First-principles data

compound	symmetry	case	functional	remark	result	experiment
InAlCdO4	R3m	-	SCAN	-	electron effective mass 0.25 mₑ	-
CuNbO3	R-3c	-3.6% uniaxial strain along [1-100], other dimensions held	LDA	doubtful	electron effective mass 0.48 mₑ	-
CaF2-type CoSi2	-	+1.6% (110) biaxial strain	GFN1-xTB (tight binding)	-	strain energy E_s 4.198 meV/atom; mean in-plane stress σ_∥ (positive = tensile) 2.701 GPa	-
paraelectric LiNbO3	-	at 4 GPa	HSE06@PBE	-	calculated lowest direct bandgap 4.667 eV	LiNbO3 (R3c) at ambient pressure: smallest direct gap 3.9 eV (single crystal, 298 K, direct transition)
Ge6SiC5	Cm	-	LDA	-	calculated band gap E_g 0.00 eV	-
In2Al4Sb3As3	Cm	-	MACE-MPA-0 (machine-learned potential)	without LO-TO splitting	top zone-centre optical mode 319 cm^-1	-
In3GaSb2As2	P-4m2	-	PBEsol	-	lowest ω_opt(Γ) (< 0 if imaginary) 27.19 cm^-1	-
Ba2LaNbO6	C2/m	+2% biaxial strain in the (100) plane, other dimensions held	PBE	doubtful	directional harmonic mean hole mass ⟨1/m_h*⟩⁻¹ 2.401 mₑ	-
Sn2Ge3	Cm	-	GFN1-xTB (tight binding)	-	bulk modulus B_0 67 GPa	-
Sn2GeSi	Pmm2	under biaxial strain of +2% in the (001) plane, other dimensions fixed	r2SCAN	doubtful	near-Fermi-level density of states (DOS, window half-width ≈ 0.2 eV) 0.035 states/eV per atom	-
RuPd2NiGe4	Pm	-	r²SCAN+rVV10	doubtful: it includes the strain energy of another functional's geometry	formation energy from the elements -0.35 eV atom⁻¹	-
LaCrGe3	P63/mmc	-	PBEsol	-	near-Fermi-level density of states (DOS, window half-width ≈ 0.2 eV) 0.395 states/eV per atom; spin polarization near the Fermi level -31.14 %; largest single-site spin moment (m_max) 1.853 Bohr magnetons	ordered moment 1.4 μB (hexagonal perovskite, for Cr, 5 K, neutron powder diffraction)
HfSeS	P-3m1	+3% (0001) biaxial strain	PBE+D3(BJ)	-	directional harmonic mean hole mass ⟨1/m_h*⟩⁻¹ 0.282 mₑ; strain energy E_s 18.55 meV/atom; mean in-plane stress σ_∥ (positive = tensile) 4.105 GPa	-
NiCl2	-	two-dimensional crystal, strained +2.4% along both in-plane axes	PBEsol	-	magnetization M 0.67 μ_B/atom	-
WMoTe4	P-6m2	-	rSCAN	-	electron effective mass 0.47 mₑ	-
KLiBi2O6	R32	under uniaxial strain of -2% in the [1-100] direction	LDA	-	V/N 13.3 Å³ per atom	-